DFT results

In the lab, PtBi2 (Pa-3) shows a volume of 25.08 Å³/atom (diffraction). At the DFT-PBE level, trigonal PtBi$_2$ [#157] shows a volume per atom of 27.1 Å³/atom.
According to DFT-PBE, WTiO4 [Cmmm] has a volume per atom of 11.1 Å³/atom.
According to bond-order (force field), Cd$_3$SeTe$_2$ [#21] ((100) biaxial strain, ε = -4.5%) (remark: doubtful: it relaxed to a cell whose proportions differ from the given one's by over 8%) has a volume per atom of 27.4 Å³/atom.
At the DFT-PBEsol level, Zn$_2$Ga$_3$AlO$_8$ [#166] ((0001) biaxial strain, ε = -1.5%) shows a volume per atom of 10.0 Å³/atom.
According to DFT (LDA), 1T-HfS$_2$ has a volume per atom of 20.3 Å³/atom.
At the PET-OMat-S (machine-learned potential) level, GeC$_4$ [#160] shows a volume per atom of 8.2 Å³/atom.
At the DFT (r2SCAN) level, TaZn$_3$ [#221] shows a volume per atom of 14.7 Å³/atom.
At the DFT-PBE level, HfSnO$_4$ [#65] shows a volume per atom of 12.7 Å³/atom.
According to DFT-PBE, Tb$_6$Zr$_3$Cr$_4$C [#194] has a volume per atom of 22.3 Å³/atom.
According to SevenNet-l3i5+D3(BJ) (machine-learned potential), Hf$_3$SnS$_8$ [#164] has a volume per atom of 21.8 Å³/atom.
According to PET-MAD-S 1.6+D3(BJ) (machine-learned potential), GaAl$_5$P$_6$ [#156] has a volume per atom of 20.3 Å³/atom.
Experiment gives unstrained MgI2 (P-3m1) a volume of 34.18 Å³/atom (150 K, diffraction). According to PBEsol+D3(BJ), MgI$_2$ [#166] ((0001) biaxial strain, ε = +1.5%) has a volume per atom of 32.4 Å³/atom.